Computed values

Ta₂NbHfN₄ (Pmm2, No. 25); HSEsol; theoretical energy band gap: 0.00 eV
ScBr₂Cl (P1, No. 1); HSE06+D3(BJ); E_f: -2.25 eV atom⁻¹
IrCuZn₄ (P4/mmm, No. 123); DFT-r2SCAN; average volume per atom: 16.1 Å³ per atom
RhPt₂Zn (Cmmm, No. 65); DFT-HSE06; bulk modulus B: 238 GPa
CsPbO6I (P312); DFT-PBEsol; bulk modulus B: 43 GPa
MgCu₂SiOTe₃ (Cm, No. 8); DFT-HSE06; average volume per atom: 22.8 Å³ per atom
Sn₅Ge₄Si (Imm2, No. 44); N12; mean density of states in a window of roughly ±0.2 eV centred on EF: 0.089 states/eV per atom
FeB-type MnB (Pnma); DFT (LDA); magnetic moment per atom: 0.97 μ_B/atom [experiment: saturation moment per atom 0.915 μB (orthorhombic FeB-type, ceramic, 5 K, SQUID magnetic hysteresis)]
CsRbS (F4̄3m, No. 216); HSE06+BSE; binding energy of the lowest zero-momentum exciton: 0.670 eV; EX (lowest bright state): 2.719 eV; refractive index n at 589 nm with electron-hole interaction: 2.207
magnesium thioaluminate (R3̄m, No. 166); vdW-DF3-opt2; average volume per atom: 20.6 Å³ per atom [experiment: MgAl2S4 (Pnma): volume 19.10 Å³/atom (diffraction)]
CdZn₃O₄ (P4̄m2, No. 115); DFT (LDA); bulk modulus B: 146 GPa
InGaSSe (P3m1, No. 156); B3LYP; theoretical energy band gap: 1.71 eV